DFT results

We ran PBEsol+U on copper silver selenide (AgCuSe) [Cmcm] and found that its lowest Γ-point phonon frequency excluding acoustic modes (imaginary reported as negative) is 17.27 1/cm.
When YInGa2O6 [P-3m1] is calculated with SevenNet-0+D3(BJ) (machine-learned potential), the elastic stiffness coefficient c<sub>44</sub> is 85.35 GPa, the isotropic Poisson ratio (VRH) is 0.330, the polycrystalline longitudinal sound velocity is 6.453 km s⁻¹, the polycrystalline transverse sound velocity is 3.248 km s⁻¹ and the Debye characteristic temperature from elastic data is 471.1 K.
We ran r²SCAN on Ba2ZrSnO6 [P4/mmm] and found that its computed band-gap energy is 2.99 eV. In experiments on BaZr0.5Sn0.5O3 (alloy, Pm-3m), the band gap is 4.2 eV (UV-vis diffuse reflectance at room temperature).
When HfZr<sub>2</sub>Fe [P4/mmm] is calculated with r²SCAN, the electronic density of states near the Fermi level (within about 0.2 eV) is 0.974 states/eV per atom and the Fermi-surface average of v<sub>F</sub> is 3.572 10⁵ m/s.
We ran LDA on AgAu<sub>2</sub>Sb [R-3m] (at 4.5 GPa) and found that its electronic density of states near the Fermi level (within about 0.2 eV) is 0.401 states/eV per atom.
We ran MS2 on CSiO4 [C2] and found that its CBM effective mass is 0.56 mₑ.
When HfPtS<sub>4</sub> [P2/m] (-1.6% uniaxial strain along [001]) is calculated with MACE-MPA-0+D3(BJ) (machine-learned potential), the atomic volume is 19.8 A^3/atom.
We ran PBEsol on BaO<sub>6</sub>BrCl [Cc] and found that its shortest Ba nearest-neighbour distance is 2.731 Å and its maximum distance from Ba to its first-shell neighbors is 2.973 Å.
When 4H-germanium is calculated with RPBE, the atomic volume is 24.5 A^3/atom. Experimentally, Ge (Fd-3m) has a volume of 22.63 Å³/atom (298 K, diffraction).
When RbKNb<sub>2</sub>O<sub>6</sub> [P4/mmm] (-1.6% uniaxial strain along [001]) is calculated with LDA, the computed band-gap energy is 1.33 eV.
We ran PBE+D3(BJ) on wurtzite gallium(III) nitride [P6<sub>3</sub>mc] and found that its atomic volume is 11.9 A^3/atom. Experiment gives GaN (P63mc) a volume of 11.52 Å³/atom (diffraction).
When Pb<sub>2</sub>SeTe [P4/mmm] (at 1.5 GPa) is calculated with PET-OMat-S (machine-learned potential), the G<sub>VRH</sub> is 21.80 GPa, the E<sub>VRH</sub> is 56.92 GPa, the elastic stiffness coefficient c<sub>11</sub> is 77.68 GPa, the elastic stiffness coefficient c<sub>12</sub> is 55.04 GPa, the elastic stiffness coefficient c<sub>13</sub> is 14.11 GPa and the elastic stiffness coefficient c<sub>33</sub> is 117.6 GPa.
We ran LAK on Hf<sub>3</sub>WSi<sub>2</sub> [C2] (on the lattice of Ta3WSi2) and found that its electronic density of states near the Fermi level (within about 0.4 eV) is 0.458 states/eV per atom.
When LaH<sub>2</sub>F [P6/mmm] (+1.6% uniaxial strain along [11-20]) is calculated with WC, the E<sub>strain</sub> is 1.186 meV atom⁻¹ and the uniaxial stress (+ tensile, − compressive) is 1.557 GPa.
When niobium monoxide (NbO) [Pm-3m] is calculated with MACE-MPA-0 (machine-learned potential), the lowest Γ-point phonon frequency excluding acoustic modes (imaginary reported as negative) is 63.67 1/cm.
When rock-salt gallium(III) arsenide is calculated with PBE, the atomic volume is 20.1 A^3/atom. Experimentally, GaAs (F-43m) has a volume of 22.59 Å³/atom (diffraction).